Calculated properties

Task: estimate the CHGNet 0.3.0 (machine-learned potential) result for the copper manganese tin selenide Cu2MnSnSe4 [Fmm2].
Answer: cell volume per atom 24.2 Å³ per atom

Task: estimate the PBE+D3(BJ) result for the niobium tungsten sulfide NbWS4 [P-6m2] (biaxially strained by +3% in the (0001) plane).
Answer: cell length a 3.324 Å, unit-cell parameter c 11.93 Å, density ρ 5.892 g/cc, mean nearest-neighbour distance 2.459 Å, shortest W–neighbor distance in the first coordination shell 2.445 Å and distance from tungsten to the furthest atom in its first coordination sphere 2.445 Å

Q: What does GGA-PBEsol give for NaLi3H8N4 [C2] (at p = 3 GPa)?
A: The cell length a is 7.363 Å, the lattice constant b is 9.826 Å, the unit-cell parameter c is 4.695 Å, the density ρ is 1.434 g/cc, the mean nearest-neighbour distance is 1.300 Å and the shortest N–neighbor distance in the first coordination shell is 1.029 Å.

Q: What does PET-OMAD-S (machine-learned potential) give for PbSi7C4Ge4 [P3m1]?
A: The minimum optical phonon frequency ω_min at the Γ point (imaginary modes negative) is 14.33 cm^-1.

Task: estimate the SevenNet-l3i5 (machine-learned potential) result for the Ti-Ru-Ag compound TiRu2Ag [Fm-3m].
Answer: C11 189.5 GPa, C12 148.4 GPa and C44 -220.9 GPa

Measurements on unstrained AlCu (C2/m) find a volume of 14.03 Å³/atom (diffraction).
Task: estimate the r²SCAN result for eta2-AlCu [C2/m] (+4.5% [001] uniaxial strain).
Answer: cell volume per atom 14.0 Å³ per atom

Q: What does GGA-PBE give for the cobalt nickel silicide Co3NiSi8 [R-3m] (at p = 5 GPa)?
A: The cell length a is 3.759 Å, the unit-cell parameter c is 36.91 Å, the density ρ is 5.074 g/cc, the mean nearest-neighbour distance is 2.282 Å, the shortest Si–neighbor distance in the first coordination shell is 2.260 Å and the distance from silicon to the furthest atom in its first coordination sphere is 2.670 Å.

Q: What does GGA-PBEsol give for the lead zinc selenide PbZnSe2 [P63mc]?
A: The direction-averaged hole mass m_h (harmonic mean) is 0.435 m0.

Task: estimate the PET-OMAD-S (machine-learned potential) result for the yttrium rhenium osmium silicide YReOs2Si2 [Cmmm] (at p = 6 GPa).
Answer: cell volume per atom 15.7 Å³ per atom

Task: estimate the MACE-MPA-0 (machine-learned potential) result for L12 Fe3Pt [Pm-3m] (-2.4% biaxial strain in the (001) plane).
Answer: energy difference ΔE with respect to the unstrained lattice 6.240 meV per atom and average of the two in-plane principal stresses (tension taken as positive) -3.741 GPa

Q: What does r²SCAN+D3(BJ) give for the tantalum molybdenum sulfide TaMo3S8 [P-6m2]?
A: The cell length a is 3.209 Å, the unit-cell parameter c is 24.58 Å, the density ρ is 5.495 g/cc, the mean nearest-neighbour distance is 2.417 Å, the shortest S–neighbor distance in the first coordination shell is 2.409 Å and the distance from sulfur to the furthest atom in its first coordination sphere is 2.440 Å.

As measured, Nb (Im-3m) has a = 3.3 Å (body-centred cubic, 300 K, X-ray diffraction) and a density of 8.57 g/cm³ (at STP).
Q: What does GGA-PBE give for Nb?
A: The cell length a is 3.306 Å, the density ρ is 8.538 g/cc and the mean nearest-neighbour distance is 2.863 Å.

Task: estimate the SevenNet-0 (machine-learned potential) result for Ta2AgCu3 [P3m1].
Answer: minimum optical phonon frequency ω_min at the Γ point (imaginary modes negative) 38.04 cm^-1

Q: What does PET-OMat-S (machine-learned potential) give for the titanium oxide TiO2 [P3121]?
A: The structural energy difference relative to the P6222 form is -0.17 meV per atom.

Q: What does PBE+U give for the strontium copper vanadium fluoride SrCuVF7 [C2]?
A: The maximum site-projected spin moment is 1.860 μB.

Task: estimate the GLLB-SC result for Cd2Zn2Se3Te [Pmm2].
Answer: theoretical band gap 0.99 eV

Experimentally, unstrained FeSi (cubic B20, P213) has a band gap of 0.07 eV (single crystal, infrared reflectivity).
Task: estimate the GW (G0W0@PBE) result for epsilon-FeSi [P213] (uniaxial strain ∥ [001]: -3%, transverse dimensions constant) (remark: doubtful: the step to a band edge, which was taken from another method's bands, may not hold here).
Answer: theoretical band gap 0.16 eV

Q: What does RPBE give for an ultrathin sheet of W2VS4Se2?
A: The net spin moment is 0.03 Bohr magnetons per atom.

Task: estimate the GGA-PBEsol result for Ca3Ag3AsP2 [P3].
Answer: polycrystalline shear wave velocity 2.893 km/s and Debye characteristic temperature from elastic data 354.5 K

Q: What does GGA-PBE give for BiSbS3 [C2]?
A: The cell length a is 10.38 Å, the lattice constant b is 8.233 Å, the unit-cell parameter c is 6.973 Å, the density ρ is 4.912 g/cc, the mean nearest-neighbour distance is 2.537 Å and the β angle of the conventional unit cell is 104.3 deg.

Measurements on AlN (P63mc) find a volume of 10.43 Å³/atom (diffraction).
Q: What does GGA-PBEsol give for the aluminum nitride AlN?
A: The cell volume per atom is 10.5 Å³ per atom.

Task: estimate the GGA-PBEsol result for the Cd-Cu compound CdCu [P4mm] (remark: doubtful).
Answer: unit-cell parameter c 10.01 Å

Q: What does SevenNet-l3i5 (machine-learned potential) give for the scandium aluminum nitride Sc2AlN3 [P-3m1]?
A: The bulk modulus is 204 GPa.

Q: What does GGA-PBE give for In5As2Sb3 [R3m]?
A: The formation energy from the elements is -0.15 eV atom⁻¹.

Q: What does GGA-PBE give for the barium hafnium zirconium oxide Ba3HfZr2O9 [Cmmm] (cell parameters taken from Pb3HfZr2O9)?
A: The theoretical band gap is 3.23 eV.

Task: estimate the GGA-PBE result for the Sr-Hg-Cd-Al compound Sr2Hg4CdAl [R-3m] (remark: without LO-TO splitting).
Answer: highest-frequency Γ mode without LO–TO splitting 121 cm^-1

Task: estimate the r²SCAN result for the magnesium nickel hafnium oxide MgNiHfO4 [P4122].
Answer: net spin moment 0.29 Bohr magnetons per atom

As measured, unstrained SbSBr (Pnma) has a volume of 26.01 Å³/atom (diffraction).
Q: What does PET-OMAD-S+D3(BJ) (machine-learned potential) give for SbSBr [Pnma] (-1% biaxial strain in the (010) plane)?
A: The cell volume per atom is 23.7 Å³ per atom.

Task: estimate the GGA-PBEsol result for RhNi2Cu2Al5 [Cm] (+1.5% shear strain between [001] and [010]).
Answer: mean nearest-neighbour distance 2.420 Å, shortest Rh–neighbor distance in the first coordination shell 2.444 Å and distance from rhodium to the furthest atom in its first coordination sphere 2.879 Å

Q: What does SevenNet-0 (machine-learned potential) give for LuYIn4Ga2 [Pmm2] (+1% biaxial strain in the (001) plane)?
A: The cell volume per atom is 23.2 Å³ per atom.

Q: What does PBE+D3(BJ) give for NbSSe [P-6m2] (P-6m2 site ordering, fraction of unlike pairs = 5%)?
A: The formation energy from the elements is -1.03 eV atom⁻¹.

Q: What does HSE06 give for the magnesium cadmium selenide MgCdSe2 [P3m1]?
A: The theoretical band gap is 2.27 eV.